First-principles data

Sc4AsS3 in I4/mmm
functional: r2SCAN meta-GGA
net magnetic moment: 0.00 μB per atom

Mg2InSbN4 in Pmn21
functional: r2SCAN meta-GGA
shear modulus: 64 GPa
Young's modulus: 166 GPa

MnNi2 in Cmmm
functional: r2SCAN meta-GGA
shear modulus: 86 GPa
Young's modulus: 222 GPa

Sr6Co3RuO12 in R32
functional: r2SCAN+U
formation energy: -2.30 eV per atom

AgCuHgSiS4 in I-4
functional: r2SCAN meta-GGA
bulk modulus: 72 GPa

Mn2FeTaO6 in R3
functional: r2SCAN+U
bulk modulus: 182 GPa

NiSnSb2 in P-1, temperature: 1200
functional: PET-MAD
difference between the largest and the smallest expansion along the cell's axes, from 300 K to 1200 K, in dynamics under a universal potential: 1.7 10⁻⁶/K

K2AuP in Cmcm, (310) surface
functional: r2SCAN+rVV10
surface energy: 0.62 J/m²

ordered GeSe0.8S0.2 in R3m
functional: r2SCAN+rVV10
density: 5.26 g/cm³
energy above competing phases: 66 meV/atom
cohesive energy: 3.61 eV/atom

V4Mn3Os in Pmmm
functional: r2SCAN meta-GGA
bulk modulus: 119 GPa

SrCaYRuO6 in P21
functional: r2SCAN meta-GGA
largest atomic moment: 1.60 μB
magnetisation: 0.00 T
lead of parallel spins over the best other order: -29 meV per magnetic atom

MgV4O10 in P-1
functional: r2SCAN+U
remark: the magnetic order is undecided
largest atomic moment: 0.74 μB
magnetisation: 0.13 T
lead of parallel spins over the best other order: 0.0 meV per magnetic atom

paramelaconite (Cu4O3)
functional: r2SCAN+U+rVV10
density: 6.10 g/cm³
energy above competing phases: 8 meV/atom
measured: density 6.04 g/cm³ (paramelaconite, tetragonal)

rocksalt MnO in Fm-3m
functional: HSE06 hybrid DFT
calculated band gap: 2.94 eV
measured: band gap 3.6 eV (298 K)

NaTl2InF6 in Fm-3m
functional: AFQMC on cohesion (with the RPA's size correction)
cohesive energy by AFQMC: 3.863 eV per atom
share of the cohesive energy that comes from correlation: 34 %

calcite-type AlBO3
functional: r2SCAN meta-GGA
volume: 7.9 Å³ per atom
measured: volume 7.91 Å³/atom (diffraction)